Computed values

ZnSrSi in P6$_{3}$/mmc, lattice parameters set to BaZnSi values; PBEsol; density of states within about 0.2 eV of the Fermi level: 0.336 states/eV per atom
In$_{4}$NPSbAs in I$\bar{4}$; r2SCAN; lowest optical phonon at the zone centre (negative if imaginary): 57.13 cm⁻¹
NbSr$_{2}$O$_{4}$ in I4/mmm, under uniaxial strain of +2% in the [110] direction, other dimensions fixed; MACE-MPA-0 (machine-learned potential); lowest optical phonon at the zone centre (negative if imaginary): 36.24 cm⁻¹
ordered W$_{0.5}$Mo$_{0.5}$Se$_{2}$ in R3m, lattice parameters set to WMoS$_{4}$ values; r2SCAN+rVV10; calculated smallest direct gap: 1.782 eV; vs expt.: unstrained W0.5Mo0.5Se2 (alloy, P63/mmc): smallest direct gap 1.6 eV (80 K, reflectance)
HfIr7 in Fm-3m; PBEsol; lowest optical phonon at the zone centre (negative if imaginary): 99.55 cm⁻¹; electron-phonon coupling constant λ: 0.405; electrons' mean free path at 300 K: 8.681 nm
gallium antimonate in P2$_{1}$/c; PBEsol; volume: 10.9 Å³/atom
KLiO in Cmce, +0.75% shear strain between [100] and [010]; r2SCAN; static dielectric constant: 9.3
In$_{3}$AuP$_{2}$Te$_{2}$ in P$\bar{4}$m2; PBEsol; lowest optical phonon at the zone centre (negative if imaginary): 16.63 cm⁻¹
Zn$_{4}$Be$_{2}$Se$_{2}$Te$_{3}$S in Cm; PBEsol; volume: 22.5 Å³/atom
macedonite (PTO); evGW0@r2SCAN; calculated smallest direct gap: 4.032 eV
Ti2RhPtIn2 in P-6m2; MS-PBEl; formation energy: -0.57 eV/atom
Ag$_{2}$MgSbS$_{4}$ in I$\bar{4}$2m; PET-OMat-S (machine-learned potential); shear modulus (Hill average): 9.44 GPa; Young's modulus (Hill average): 26.62 GPa; elastic constant C11: 59.06 GPa; elastic constant C12: 45.94 GPa; elastic constant C13: 43.69 GPa; elastic constant C33: 60.18 GPa